First-principles data

| Compound | Symmetry | System | Method | Remark | Result | measured |
|---|---|---|---|---|---|---|
| IrCo2CuAl4 | R-3m | - | LAK | doubtful: it includes the strain energy of another functional's geometry | ΔHf -0.5 eV atom⁻¹ | - |
| Sr3BiO6 | R-3 | -0.5% uniaxial strain along [0001] | PBEsol | doubtful: the average over energy may be far from the value at the Fermi level itself, and can even change the other way | average DOS within approximately ±0.2 eV of the Fermi level 1.152 states/eV per atom | - |
| MgGaAlSe₃Te | P1, No. 1 | - | LDA | - | cell volume per atom 26 Å3/atom | - |
| Pr₂ZrO₂ | I4/mmm, No. 139 | - | PBEsol | - | elastic stiffness coefficient c13 31.81 GPa; elastic stiffness coefficient c33 50.22 GPa; elastic stiffness coefficient c44 16.06 GPa; Poisson's ratio (Voigt–Reuss–Hill average) 0.280; vL (polycrystal) 3.527 km s⁻¹; speed of sound (shear waves, polycrystal) 1.948 km s⁻¹ | - |
| karrooite (magnesium dititanate) | Cmcm, No. 63 | +1.6% biaxial strain in the (010) plane, other dimensions held | GFN1-xTB (tight binding) | doubtful | electron effective mass 2.38 m_e | - |
| ordered RhAl₀.₅In₀.₅ | P-3m1, No. 164 | - | MS2 | doubtful: it includes the strain energy of another functional's geometry | ΔHf -0.8 eV atom⁻¹ | - |
| ordered Hf₀.₅Ti₀.₅NiGe₂ | P4mm, No. 99 | - | HISS | - | bulk modulus K 140 GPa | - |
| MoPd₇ | I4/mmm, No. 139 | - | HSE06 | - | bulk modulus K 194 GPa | - |
| K2CAs2 | C2/m | - | optB88-vdW | - | hole eff. mass (directional harmonic avg.) 1.001 m_e | - |
| TaCoP | Pnma, No. 62 | - | BEEF-vdW | - | average DOS within approximately ±0.4 eV of the Fermi level 0.675 states/eV per atom | - |
| Sr3Cu2O5 | Cmmm | - | PBEsol | - | cell volume per atom 14 Å3/atom | - |
| Mg₂AgO₆I | R3, No. 146 | R3 order with 88% unlike pairs | HSE06 | doubtful: it includes the strain energy of another functional's geometry | ΔHf -1.3 eV atom⁻¹ | - |
| Ca3CoNb2O9 | P-3m1 | - | optB86b-vdW | - | average DOS within approximately ±0.4 eV of the Fermi level 0.193 states/eV per atom; electron spin polarization in an energy window around EF 78.67 %; largest on-site spin moment 0.928 μB | - |
| Mg₈TiSi₃O₁₆ | Pm, No. 6 | - | PBEsol | - | electron effective mass 0.61 m_e | - |
| MgPt2Si2 | Cmcm | - | r2SCAN | - | theoretical E_gap 0.0 eV | - |
| 2H-silver aluminium oxide | - | - | PBEsol | - | theoretical E_gap 1.6 eV | AgAlO2 (Pna21): band gap 2.83 eV |
| FeCo₄Pt₆Cu | Pmm2, No. 25 | - | EAM (force field) | - | bulk modulus K 225 GPa | - |
| Au₅GaP | P4/mmm, No. 123 | - | MACE-MPA-0 (machine-learned potential) | - | VRH shear modulus G 7.06 GPa; E_Hill 20.66 GPa; elastic stiffness coefficient c11 106.7 GPa; elastic stiffness coefficient c12 82.77 GPa; elastic stiffness coefficient c13 85.64 GPa; elastic stiffness coefficient c33 110.7 GPa | - |
| Ba₃ZnSe₄ | R-3c, No. 167 | +0.8% uniaxial strain along [0001] | TASK | - | theoretical E_gap 3.1 eV | - |
| ordered Mg₀.₂₅Zn₀.₇₅Po | P-43m, No. 215 | - | PBEsol | - | bulk modulus K 39 GPa | - |
| NdCo₂Cd | Pmma, No. 51 | - | r2SCAN | doubtful | ΔHf -0.2 eV atom⁻¹ | - |
| CdZn₂BiSb | P-3m1, No. 164 | -0.5% biaxial strain in the (0001) plane | r2SCAN | - | average DOS within approximately ±0.2 eV of the Fermi level 0.287 states/eV per atom; strain energy Es 0.480 meV per atom; mean biaxial stress (tension positive) -0.513 GPa | - |
| Y₂FeC₂ | C2/m, No. 12 | -1.5% biaxial strain in the (001) plane | PBEsol | - | lattice constant a 10.60 Å; length of lattice vector b 4.896 Å; c lattice constant 6.668 Å; D_calc 5.793 g/cm^3; mean nearest-neighbour distance 2.063 Å; distance from carbon to the closest atom in its first coordination shell 1.843 Å | - |
| Sc₄BiS₃ | I4/mmm, No. 139 | - | LDA | - | average DOS within approximately ±0.2 eV of the Fermi level 0.506 states/eV per atom | - |
| ordered Rb₀.₅K₀.₅PbSb | P3m1, No. 156 | - | PBEsol | - | electron effective mass 0.22 m_e | - |
| ordered Ca₂Mg₀.₅Cd₀.₅PAs | Cm, No. 8 | - | HSE06 | - | cell volume per atom 25 Å3/atom | - |
| VNi₃ | P6₃/mmc, No. 194 | - | LDA | - | ΔHf -0.3 eV atom⁻¹ | - |
| HfW₃N₄ | C2/m, No. 12 | - | MS2 | - | average DOS within approximately ±0.2 eV of the Fermi level 0.382 states/eV per atom | - |
| CrNi3 | Pmmm | - | MEAM (force field) | - | VRH shear modulus G 76.78 GPa; E_Hill 202.4 GPa; Poisson's ratio (Voigt–Reuss–Hill average) 0.318; vL (polycrystal) 5.818 km s⁻¹; speed of sound (shear waves, polycrystal) 3.006 km s⁻¹; Debye temperature derived from elastic moduli 448.6 K | - |
| Sc4CoAu2Ga | R-3m | - | r2SCAN | - | cell volume per atom 18 Å3/atom | - |
| Ag2MnSiSe4 | I-4 | on the lattice of Na2MnSiSe4 | HSE06 | - | theoretical E_gap 1.5 eV | - |
| HfZrSn2Se2Te6 | Pm | on the lattice of HfZrTi2Se2Te6 | r2SCAN+rVV10 | - | theoretical E_gap 0.0 eV | - |